Simulation summary

Compound, Symmetry, Case, Method, Remark, Result, experiment
MoP (molybdenum monophosphide), P-6m2, -, r2SCAN, -, net magnetization 0.00 μB/atom, -
MgSnN2, Pna21, -, r2SCAN, -, volume 13.9 Å³ per atom, -
chalcopyrite As₂MgSn, -, -, r2SCANh, -, calculated Eg^dir 1.45 eV; calculated band gap with SOC 1.37 eV; crystallographic density Dx 4.43 g cm⁻³; decomposition energy (negative if stable) -44 meV per atom, -
CaO (burnt lime), -, "gap: G0W0, wavelength: 589, thickness: 500", "r2SCAN with independent particles and G0W0's gap, where absorption reaches 1 per μm", "by direct transitions alone, 0.45 eV above the indirect gap", photon energy at which the absorption coefficient reaches 1 μm⁻¹ 6.90 eV, -
O₈SiZr₃, I-42m, -, "HSE06, of the electrons alone, at long wavelengths", -, birefringence 0.059; refr. index 2.085, -
Dy₂PbTe₄, P2/m, -, r2SCAN, -, r2SCAN phonon thermal conductivity in the a direction at 300 K from Boltzmann transport theory 1.08 W/m·K; r2SCAN lattice thermal conductivity κL in the b direction at 300 K from the phonon Boltzmann equation 1.36 W/m·K; lattice thermal conductivity along [001] at 300 K obtained by solving the BTE with r2SCAN force constants 0.94 W/m·K; cutoff MFP giving half of the total lattice thermal conductivity at 300 K by the BTE with the r2SCAN meta-GGA 18.7 nm; r2SCAN-BTE orientationally averaged lattice thermal conductivity at 300 K in the isotopically pure limit 1.10 W/m·K; relative weight of four-phonon processes in the scattering of heat-conducting phonons at 300 K (r2SCAN Boltzmann transport) 11.6 %, -
AlCTi₃, Pm-3m, -, r2SCAN, -, shear modulus G 109 GPa; E 266 GPa, "shear modulus 83.4 GPa (powder), Young's modulus 208.9 GPa (powder)"
XA-type AlFe₂Ni, -, -, r2SCAN, -, bulk modulus K 181 GPa, -
AsIn₂P, P-4m2, -, HSE06, -, low-frequency dielectric constant 13.3, -
Cd2ZnO3, Imm2, -, "HSE06 with spin-orbit coupling where it matters, at 300 K", -, valence-band DOS effective mass md* from HSE06 2.32 m_0; electron density-of-states effective mass (HSE06) 0.18 m_0, -
SiTe₂ (silicon ditelluride), I-42d, (101) slab, r2SCAN+rVV10, -, IP 5.44 eV, -
HILi₂O, Pnma, -, r2SCAN+rVV10, -, formation enthalpy -1.56 eV/atom, -
CdMg₂Se₃, Cc, -, HSEsol, -, calculated Eg^dir 2.79 eV; calculated band gap with SOC 2.66 eV; crystallographic density Dx 4.15 g cm⁻³; decomposition energy (negative if stable) 21 meV per atom, -
LiTe₆Zr₃, P-3m1, -, rev-vdW-DF2, -, formation enthalpy -0.94 eV/atom, -
AuBi₂Ni, P-3m1, -, r2SCAN, -, volume 22.5 Å³ per atom, -
Cd₂HgMgS₄, I-42m, -, Boltzmann equation in r2SCAN, -, "ratio of κL in the most conductive direction to that in the least conductive at 300 K (Boltzmann transport, r²SCAN) 1.27; minimum principal component of κph(300 K) from the BTE at the r²SCAN level 1.97 W/m·K; r2SCAN average phonon linewidth-to-frequency ratio at 300 K 1.9 %; mean κ_lat at T = 300 K obtained by solving the phonon Boltzmann equation with r2SCAN force constants 2.33 W/m·K", -
As₄Cd₂SiSn, I-4, -, "AMSET without the carriers' screening of phonons (r2SCAN's bands fitted to HSE06's, with spin-orbit coupling)", -, "polar optical phonon (POP) fraction of intrinsic hole scattering at 600 K 90 %; thermoelectric power factor (PF) anisotropy ratio, best/worst axis, with hole doping optimized for the best axis (AMSET, T = 600 K) 1.1; maximum p-type power factor along the best axis at 600 K from AMSET 36.3 μW/(cm K²); AMSET-predicted p-type electrical conductivity at a carrier density of 10¹⁹ cm⁻³ and T = 600 K 84 S/cm; μh (p = 10¹⁹ cm⁻³, 600 K, AMSET) 52 cm² V⁻¹ s⁻¹", -
Cd₄S₅Zn, R3m, -, r2SCAN, -, r2SCAN phonon thermal conductivity in the a direction at 300 K from Boltzmann transport theory 7.83 W/m·K; r2SCAN lattice thermal conductivity κL in the b direction at 300 K from the phonon Boltzmann equation 7.83 W/m·K; lattice thermal conductivity along [001] at 300 K obtained by solving the BTE with r2SCAN force constants 6.96 W/m·K; cutoff MFP giving half of the total lattice thermal conductivity at 300 K by the BTE with the r2SCAN meta-GGA 107.0 nm; r2SCAN-BTE orientationally averaged lattice thermal conductivity at 300 K in the isotopically pure limit 7.79 W/m·K; relative weight of four-phonon processes in the scattering of heat-conducting phonons at 300 K (r2SCAN Boltzmann transport) 27.5 %, -
SiAsSe, P-1, -, r2SCAN+rVV10, -, crystallographic density Dx 4.02 g cm⁻³; decomposition energy (negative if stable) 63 meV per atom; cohesion energy 3.78 eV/atom, -
Zr6ZnBi2, P-62m, -, r2SCAN+rVV10, -, shear modulus G 60 GPa; E 154 GPa, -
EuIr₂Si₂, I4/mmm, -, r2SCAN, the magnetic order is undecided, net magnetization 0.00 μB/atom, -
hexagonal yttrium disilicide, -, -, r2SCAN, -, root mean square Fermi velocity 7.79 10⁵ m/s; plasma frequency along the a axis 7.85 eV; plasma frequency ωp along b 7.85 eV; plasma frequency for light polarized along c 5.37 eV, -
Li₂Se₄SiZn, I-42m, -, r2SCAN+rVV10, -, net magnetization 0.00 μB/atom, -
B1 zinc monoxide, -, -, r2SCAN, -, volume 9.7 Å³ per atom, "ZnO (P63mc): volume 11.90 Å³/atom (293 K, diffraction)"
Sc5Ir2Ga5, Immm, -, r2SCAN, -, volume 18.0 Å³ per atom, -
Ag7Sn, P-6m2, -, r2SCAN+rVV10, -, net magnetization 0.00 μB/atom, -
V3Sn, Cmcm, -, PBEsol, -, formation enthalpy -0.06 eV/atom, "V3Sn (cubic, Pm-3n): formation enthalpy -66.9 kJ/mol, or -0.173 eV/atom (298 K)"
cubic Na3SbSe4, I-43m, -, HSE06, -, calculated VBM–CBM gap 1.93 eV, -
InGeTe3, R-3, -, HSE06, -, calculated Eg^dir 1.24 eV, -
BaSe₃ (barium triselenide), P-42₁m, -, "at 0 K, r2SCAN", -, largest linear electro-optic coefficient at constant strain 1.09 pm/V; max. n³r^S/ε (ε parallel to the field) 1.62 pm/V; maximum clamped electro-optic figure of merit n³r 20.3 pm/V, -
O₂RbSc, R-3m, -, r2SCAN, -, formation enthalpy -2.94 eV/atom, -
CuTaO3, R-3c, -, HSE06, -, net magnetization 0.00 μB/atom, -